Benchmark for SnH3CPO3 (P21/c)

Volume: expt.: 12.76 Å³/atom (293 K, diffraction) | calculated: r2SCAN+rVV10 12.29 Å³/atom